Simulation summary

With GGA-PBE, we obtain for a Sb-for-Ta substitution in a sheet of TaS$_2$ (1 in 12) a density of states within about 0.4 eV of the Fermi level of 0.405 states/eV per atom. Calculations on the (001) surface of CaWO4 in I41/a (8.6 Å film) with HSE06@PBE yield a calculated smallest direct gap of 5.812 eV. Calculations on a sheet of InS in C2/m (1 layer) with r2SCAN+D4 yield a cleavage energy of 0.38 J/m2. Calculations on Ta$_2$NbN$_3$ in No. 174 with GGA-PBE yield a density of states within about 0.4 eV of the Fermi level of 0.125 states/eV per atom. Calculations on a Sn-for-Ge substitution in a sheet of Al$_2$PbGeI$_2$ (1 in 4) with GGA-PBE yield a calculated gap between filled and empty levels of 0.000 eV. With PBE0@PBE, we obtain for a two-dimensional (2D) nanosheet of BiSbSe$_2$Te in No. 160 (2 layers) a calculated smallest direct gap of 1.480 eV. When bulk BiSbSe2Te (alloy, R-3m) is measured, the band gap is 0.16 eV (300 K, onset of infrared transmittance). With GGA-PBEsol, we obtain for the (100) surface of Al6P3Sb2As in C2 (18.4 Å film) an ionization energy of 5.22 eV. With GGA-PBEsol, we obtain for the (11$\bar{2}$0) surface of ordered TlCl$_{0.5}$Br$_{0.5}$ in No. 166 (6.8 Å film) a surface energy of 0.22 J/m2. With PBEsol+U, we obtain for a neutral Co vacancy defect (site 1 of 3) in Li$_4$Co$_3$OF$_8$ in No. 8 (48-atom cell) a net spin moment of the cell of 26 μB and a largest spin moment on one atom of 2.949 μB. Calculations on a Bi-for-Te substitution (site 1 of 2) in In$_3$GaTe$_2$Se$_2$ in No. 156 (1 in 8) with rev-vdW-DF2 yield a substitution energy of 1.21 eV. With r2SCAN+rVV10, we obtain for a sheet of 2H-WTe2 in P63/mmc (2 layers) an ionization energy of 4.80 eV. Calculations on a slab cut parallel to the (110) plane of CdSe (about 9 Å thick) with GGA-PBEsol yield an ionization energy of 5.72 eV. With rev-vdW-DF2, we obtain for neutral antisite Se on the Hg sublattice in ordered Cd$_{0.75}$Hg$_{0.25}$Se in No. 160 (32-atom cell) a calculated gap between filled and empty levels of 0.141 eV. Calculations on the (11-20) surface of InGaN2 in P3m1 (6.6 Å film) with GGA-PBEsol (remark: doubtful: it includes the strain energy of another functional's geometry) yield a surface energy of 1.41 J/m2. With r²SCAN, we obtain for a neutral Ga vacancy defect in ordered Sc$_{0.5}$Ga$_{0.5}$N in No. 166 (28-atom cell) (remark: doubtful: the moment doesn't fit the electron count, so bands are partly filled on this k-mesh) a net spin moment of the cell of 1.943 μB and a largest spin moment on one atom of 0.239 μB. With BLYP, we obtain for the (100) surface of CoNiAl$_2$ in No. 51 (8.1 Å film) a density of states within about 0.2 eV of the Fermi level of 0.454 states/eV per atom. With LDA, we obtain for a sheet of CdI2-type MgI2 in P-3m1 (1 layer) a cleavage energy of 0.12 J/m2. With GGA-PBE, we obtain for ordered Al$_{0.75}$Ga$_{0.25}$N in No. 6 a shear modulus (Hill average) of 116.7 GPa, a Young's modulus (Hill average) of 290.2 GPa, a Poisson's ratio (Hill average) of 0.244, a Vickers hardness (empirical estimate) of 17.61 GPa, a longitudinal speed of sound in a polycrystal of 9.361 km/s and a transverse speed of sound in a polycrystal of 5.447 km/s. With r2SCAN+D3(BJ), we obtain for tin substituting for aluminum (Sn_Al) in ScAlSe₃ in No. 156 (1 of 7 replaced) a net spin moment of the cell of 0.997 μB and a largest spin moment on one atom of 0.172 μB. With PET-OMAD-S (machine-learned potential), we obtain for the (11-20) surface of BiSb3 in R3m (6.6 Å film) a surface energy of 0.57 J/m2. With LDA, we obtain for the (001) surface of pyrite PdSe$_2$ (12.5 Å film) (remark: doubtful: it includes the strain energy of another functional's geometry) a surface energy of 0.51 J/m2. With RPBE+D3, we obtain for the (10$\bar{1}$0) surface of wurtzite GaN in No. 186 (11.2 Å film) an ionization energy of 5.49 eV. Experiment gives GaN (P63mc) an ionisation energy of 7.5 eV (p-type; sum of electron affinity and band gap). Calculations on the (0001) surface of hcp Cd in No. 194 (10.6 Å film) with GGA-PBE yield a mean distance to the nearest neighbour of 3.020 Å, a distance between the film's outermost nuclei of 8.502 Å and a shortest distance between two atoms of 3.020 Å. With GGA-PBE, we obtain for the (11$\bar{2}$0) surface of NiAs-type LaI (8.0 Å film) a calculated band gap of 0.00 eV.